## tetragonal NiRh5Mg2B2 in P4/mbm, tetragonal
PBEsol+DMFT results
highest long-lived on-site d-electron moment in the paramagnetic (PM) phase: 0.737 Bohr magnetons
max. instantaneous d moment: 1.172 Bohr magnetons

## MgPtAl in Pnma, neutral Mg vacancy, 24-atom cell, from the pure elements
PBEsol results
E_f: 2.34 eV

## Ta2Mo in C2/m, (100) surface, 12.0 Å film
r2SCAN results
mean nearest-neighbour (NN) spacing: 2.688 angstrom
z_max − z_min of the slab's atomic positions: 10.49 angstrom
closest atom–atom distance: 2.500 angstrom

## tetragonal tungstia in P-42_1m, tetragonal, neutral vacant W site, periodic cell with 32 atoms
HSE06@PBE results
theoretical largest Eg near the Fermi energy: 1.632 eV
theoretical energy gap between occupied and unoccupied states: 1.496 eV
experimental value: undoped WO3 (P21/c): band gap 2.8 eV (approximate)

## tetragonal Al4ScY3(110) surface in P4/mmm, tetragonal, 12.4 Å thick film
HSE06 results
remark: doubtful: it includes the strain energy of another functional's geometry
specific surface energy: 1.19 J/m^2

## Ta6VRu in I4/mmm, Cu substituting for Ru, 1 in 4
PBEsol results
ΔE_sub: 1.88 eV

## Ti2Ni3Cu3 in R32, (10-10) surface, 3.9 Å film
LDA results
E_vac − EF: 4.09 eV

## RbFeS2O8 in P-3, Cl substituting for O (4-fold site), 1 in 24
OFR2 results
remark: not the ground state
theoretical largest Eg near the Fermi energy: 1.262 eV
theoretical energy gap between occupied and unoccupied states: 0.000 eV

## rhombohedral MnPbZnMgO6 in R3, rhombohedral
PBEsol results
bulk elastic modulus: 170 GPa

## Cs2LiCrBr6 in P-3m1, (10-10) surface, 19.3 Å film
HSE06 results
maximum local spin moment: 2.964 Bohr magnetons

## MnFe3Co4Ni8 in Pmm2
BLYP results
remark: doubtful: it includes the strain energy of another functional's geometry
E_form: -0.03 eV per atom

## C15 Co2Ti, Pb atom occupying a Co lattice site, 1 in every 16 substituted
r²SCAN+rVV10 results
remark: doubtful: the cells may be in different spin or electronic states, so their differences needn't come from the stated change
density of states within about 0.4 eV of the Fermi energy: 1.070 states/eV per atom

## monoclinic Zn3Au2Y2 in C2/m, monoclinic
r²SCAN+SOC results
theoretical Eg: 0.00 eV

## monoclinic Sb2AsS2 in C2/m, monoclinic, Ir atom occupying a Sb lattice site (5-fold site), 1 in every 12 substituted
HSE06+D3(BJ) results
ΔE_sub: 0.55 eV

## monoclinic MoTa3(010) surface in P2_1/m, monoclinic, 9.2 Å thick film
r2SCAN results
E_vac − EF: 4.78 eV

## monoclinic Ge2BiSb3Te8 in Pm, monoclinic, two-dimensional crystal, 1L
LAK results
remark: doubtful
ionization potential (IP): 5.10 eV

## CoSe2 in P-3m1, sheet, 1 layer
rVV10 results
theoretical Eg: 0.00 eV
experimental value: bulk CoSe2 (Pa-3): band gap 0 eV (a metal, no gap)

## monoclinic Cd5SeS2Te2 in Cm, monoclinic
SevenNet-l3i5+D3(BJ) (machine-learned potential) results
vt (polycrystal): 1.494 km/s
Debye temperature ΘD from the average sound velocity: 162.8 K

## tetragonal CoCdOS in P4/nmm, tetragonal
r2SCAN results
remark: doubtful; without LO-TO splitting
maximum zone-center phonon frequency (no LO-TO splitting): 640 cm-1

## tetragonal CuRh3 in I4/mmm, tetragonal
optB88-vdW results
density of states within about 0.4 eV of the Fermi energy: 1.458 states/eV per atom

## cubic W7Ti in Im-3m, cubic, Zr atom occupying a Ti lattice site, 1 in every 4 substituted
PET-OMAD-S (machine-learned potential) results
ΔE_sub: 0.78 eV

## tetragonal AlCu2Co2 in I4/mmm, tetragonal
LDA results
orbital part of the moment on the most strongly magnetic element: 0.019 Bohr magnetons
Poisson's ratio νH in the Hill approximation: 0.343
longitudinal acoustic velocity (polycrystalline average): 6.011 km/s
vt (polycrystal): 2.938 km/s
Debye temperature ΘD from the average sound velocity: 445.3 K

## D022 Pd3V in I4/mmm, tetragonal, Fe atom occupying a Pd lattice site (site 2 of 2), 1 in every 24 substituted
PBEsol results
remark: doubtful
density of states within about 0.4 eV of the Fermi energy: 0.893 states/eV per atom
spin polarisation in the vicinity of the Fermi level: 28.67 %
net spin magnetization integrated over the cell: 1.59 Bohr magnetons
maximum local spin moment: 2.621 Bohr magnetons

## monoclinic Sc6N5 in C2/m, monoclinic
HSE06 results
density of states within about 0.4 eV of the Fermi energy: 0.175 states/eV per atom